Task: estimate the HSE06 hybrid DFT result for kesterite Cu2ZnGeTe4 (+2% uniaxial strain parallel to [100]).
Answer: calculated Eg (direct) 0.694 eV

Q: What does GGA-PBEsol give for CuZn2GaS4 in I-4 (remark: without LO-TO splitting)?
A: The highest optical phonon frequency at Γ is 356 cm-1.

In the lab, CdTe (wurtzite, P63mc) at ambient pressure shows a = 4.57, c = 7.47 Å (298 K) and a density of 5.9 g/cm³ (300 K).
Q: What does r2SCAN meta-GGA give for wurtzite cadmium telluride (at a pressure of 4 GPa)?
A: The lattice constant a is 4.502 Å, the unit-cell parameter c is 7.409 Å, the ρ is 6.129 g/cm³, the mean nearest-neighbour distance is 2.764 Å, the distance from tellurium to the closest atom in its first coordination shell is 2.764 Å and the longest center-to-vertex distance in the Te coordination polyhedron is 2.765 Å.

Q: What does GGA-PBEsol give for InGa3N4 in No. 215?
A: The cell volume per atom is 12.3 Å3/atom.

Task: estimate the GGA-PBEsol result for Sc2MnAuC in No. 123 (at a pressure of 6 GPa) (remark: not the ground state).
Answer: cell volume per atom 14.3 Å3/atom

Q: What does r²SCANh give for NaCuS in No. 194?
A: The calculated band-gap energy is 1.49 eV.

Q: What does r2SCAN meta-GGA give for MgHfIrGa in No. 216 (remark: without LO-TO splitting)?
A: The highest optical phonon frequency at Γ is 282 cm-1.

Experiment gives unstrained Ti3Pt (Pm-3n) a band gap of 0 eV (a metal, no gap).
Q: What does HSE06 hybrid DFT give for A15 Ti3Pt (+4.5% shear deformation between [001] and [110])?
A: The calculated band-gap energy is 0.00 eV.

Q: What does GGA-PBEsol give for La2Ru2GeSi in No. 99?
A: The incompressibility is 79 GPa.

Q: What does GGA-PBEsol give for LaYP2 in No. 123?
A: The lowest zone-center optical phonon frequency (negative if imaginary) is 100.8 cm-1.

Task: estimate the DFT-LDA result for BaPt4Mg in No. 216.
Answer: formation enthalpy -0.57 eV per atom

Task: estimate the HSE06 hybrid DFT result for Cs2KCl3 in No. 164 (constrained to the Cs2KBr3 lattice).
Answer: calculated Eg (direct) 5.770 eV